First-principles data

Q: What does PBEsol+DMFT give for ilmenite-type MnNiO3 (space group R-3)?
A: The calculated band gap Eg is 2.35 eV.
As measured, MnNiO3 (rhombohedral, R-3) has a band gap of 2.2 eV (nanostructure, UV-visible absorption).